First-principles data

[r²SCAN] IrNaF₅ [C2/c] (remark: the magnetic order is undecided): magnetization M = 0.00 μB/atom
[r²SCAN] Sn₂AgTe₃ [Immm]: shear modulus G = 21 GPa, modulus of elasticity = 55 GPa
[r²SCAN] Mn₃Se₂S₄ [P2₁/c]: theoretical electronic band gap = 0.88 eV
[HSE] AlIn₃P₄ [P-43m]: theoretical Eg^dir = 2.07 eV, theoretical band gap in the presence of spin-orbit coupling = 2.04 eV [expt.: AlIn3P4 (alloy, P63mc): band gap 2.05 eV (nanostructure, 300 K, cathodoluminescence)]
[PBEsol+DMFT at 600 K, paramagnetic] Ru2O5 [C2/c]: ratio of the DMFT effective mass to the band mass = 1.32, coefficient of the T-linear electronic heat capacity per formula unit in DMFT = 12.2 mJ/(mol K²), largest DMFT instantaneous on-site magnetic moment (z component) = 1.71 μB, maximum persistent local moment μ_loc (one Cartesian component, paramagnetic DMFT) = 0.35 μB, Eg (DMFT, paramagnetic) = 0.0 eV
[r²SCAN] ZnNa₂Ge [Cmcm]: V/N = 22.8 Å^3/atom [expt.: volume 23.45 Å³/atom (167 K, diffraction)]
[r²SCAN] Nd2Fe17N3 [R-3m]: ρ_calc = 7.57 g/cm^3, formation energy with respect to competing phases = 92 meV/atom, total density of states (TDOS) at EF = 0.36 per eV per atom
[AFQMC on cohesion (against r2SCAN+rVV10)] CdHg₃S₄ [I-42m]: AFQMC correction to the cohesive energy = -0.10 eV atom⁻¹
[r²SCAN] Gd4Te7 [P-42m]: E_f = -1.49 eV atom⁻¹
[r²SCAN] MnIrO4 [I41md]: E_f = -1.46 eV atom⁻¹
[r²SCAN] wolframite-type ScNbO4 [P2/c]: bulk elastic modulus = 180 GPa
[HSE] V₃HfO₉ [Cc]: theoretical Eg^dir = 2.24 eV, ρ_calc = 3.56 g/cm^3, formation energy with respect to competing phases = 41 meV/atom